DFT results

With SevenNet-l3i5 (machine-learned potential), we obtain for Ba3Ga4Pb2 (C2/m, no. 12) a volume of 32.9 Å³/atom.
Calculations on CsRbMgCrH6 (P3m1, no. 156) (alternating spin-up and spin-down (0001) planes) with PBEsol yield a volume of 16.3 Å³/atom.
Calculations on NpH2 (Fm-3m) (+2.4% biaxial strain in the (001) plane) with rVV10 (remark: not the ground state) yield a volume of 12.6 Å³/atom.
With PBEsol, we obtain for Ba5Mg (P-62m, no. 189) a volume of 49.1 Å³/atom.
With sX-LDA, we obtain for PbZnSe2 (Pmmn, no. 59) a volume of 26.5 Å³/atom.
Calculations on CoNi4 (Immm, no. 71) with PBEsol yield a volume of 10.4 Å³/atom.
In experiments on C8H6F3NO (P-1) at ambient pressure, the volume is 10.30 Å³/atom (150 K, diffraction). With r²SCAN+D3(BJ)-ATM, we obtain for C8H6F3NO (P-1) (at 4.5 GPa) a volume of 8.0 Å³/atom.
Calculations on BeZnSi2As4 (P1, no. 1) with HSE06 yield a volume of 20.2 Å³/atom.
With MACE-MPA-0 (machine-learned potential), we obtain for Sr3Sc2ZrO9 (P-3m1, no. 164) a volume of 14.3 Å³/atom.
Calculations on V2Ti3Si4 (P21/c, no. 14) (+0.75% isotropic strain within the (001) plane) with PET-OMat-S (machine-learned potential) yield a volume of 14.7 Å³/atom.
Calculations on SnCl3F3Si (C2/m, no. 12) with r²SCAN+rVV10 yield a volume of 22.9 Å³/atom.
Measurements on unstrained MnCo2Sn (Fm-3m) find a volume of 13.57 Å³/atom (diffraction). Calculations on Heusler MnCo2Sn (+0.5% isotropic strain within the (111) plane) with r²SCAN yield a volume of 13.3 Å³/atom.